Calculations on Li2W2O7 (space group P-1) (+1% biaxial strain in the (001) plane) with r²SCAN yield a mean electron effective mass of 3.57 electron masses.

With GGA-PBE, we obtain for body-centered cubic vanadium a volume of 13.6 Å³ per atom. In the lab, it shows a volume of 13.73 Å³/atom (diffraction).

Calculations on Pb2HfTiO6 (space group Pmm2) (ε_biax = +2.4% in the (001) plane) with GGA-PBE yield a volume of 14.1 Å³ per atom.

Calculations on ordered Bi2Se0.5Te2.5 (space group Cm) with DFT-LDA yield a volume of 31.4 Å³ per atom.

Calculations on RhCu (space group Pmma) (-2.4% uniaxial strain along [010]) with GGA-PBE yield a net magnetic moment of 0.34 μB per atom.

Calculations on NbW2C2N (space group P3m1) with PET-OMat-S (machine-learned potential) yield an elastic constant C44 of 221.6 GPa.

With LAK, we obtain for NaNdZr2O6 (space group Fm-3m) (at 20 GPa) a net magnetic moment of 0.30 μB per atom.

Calculations on GdLaCo10 (space group Pmmm) with PBE+U yield a volume of 14.2 Å³ per atom.

With GGA-PBEsol, we obtain for MnNiSSe (space group Pmc2_1) ([100] axis strained uniaxially by +0.5%) a net magnetic moment of 0.75 μB per atom.

Calculations on CaPbHfTiO6 (space group I-4) (+2% biaxial strain in the (110) plane) with GGA-PBE yield a calculated band gap of 2.50 eV.

With GW (G₀W₀@PBE), we obtain for vacancy-ordered double perovskite cesium hexachlorostannate (ε_biax = -3% in the (001) plane) a calculated band gap of 4.89 eV. Measurements on unstrained Cs2SnCl6 (cubic vacancy-ordered perovskite, Fm-3m) find an optical gap of 4.4 eV (powder, optical absorption).

With SevenNet-0 (machine-learned potential), we obtain for Ti2NbN3 (space group C2/m) a volume of 10.1 Å³ per atom.

Calculations on Sr2ScSbO6 (space group I4/m) (in the Sr2GaSbO6 lattice) with GGA-PBE yield a mean distance to the nearest neighbour of 2.106 Å and a mean distance from the Sc site to its 6 nearest neighbours of 2.063 Å.

Calculations on ScBN2 (space group R3m) with PET-MAD-S 1.6 (machine-learned potential) yield a formation energy of -0.81 eV per atom.

With GGA-PBE, we obtain for DyY2Mn9Pt2 (space group C2/m) a volume of 16.1 Å³ per atom.

Calculations on anti-litharge copper(I) iodide ([110] axis strained uniaxially by +1%) with r2SCAN+rVV10 yield a calculated band gap of 1.99 eV. As measured, unstrained CuI (γ, F-43m) has a band gap of 3.1 eV (direct).

Calculations on Ga2AlN3 (space group I-4m2) with r²SCAN yield a calculated smallest direct gap of 3.076 eV. As measured, Ga2AlN3 (alloy, P63mc) has a band gap of 4.09 eV (film, photoluminescence peak).

Calculations on NbSiC2 (space group P3m1) (ε_biax = +0.8% in the (0001) plane) with DFT-LDA yield a density of states within about 0.4 eV of the Fermi level of 0.364 states/eV per atom.

With DFT-LDA, we obtain for InGaAl2O6 (space group Cm) (remark: doubtful: it includes the strain energy of another functional's geometry) a formation energy of -2.56 eV per atom.

Calculations on MnFeCoNi (space group Pmm2) with vdW-DF2 (remark: doubtful: it includes the strain energy of another functional's geometry) yield a formation energy of 0.12 eV per atom.

With PBE+D3(BJ), we obtain for TaMoAs2Cl2 (space group Cm) a formation energy of -0.44 eV per atom.

Calculations on MnNbI6 (space group P-31m) with DFT-LDA yield a largest spin moment on one atom of 3.900 μB.

Calculations on ordered Ta0.5Nb0.5C (space group P-6) with SevenNet-0 (machine-learned potential) (remark: without LO-TO splitting) yield a highest zone-center phonon frequency of 736 cm⁻¹.

Calculations on Mg2CdZnO4 (space group P3m1) (ε_biax = +1% in the (11-20) plane) with GGA-PBEsol yield an energy relative to the unstrained cell of 1.341 meV/atom and a mean in-plane stress, positive in tension of 1.675 GPa.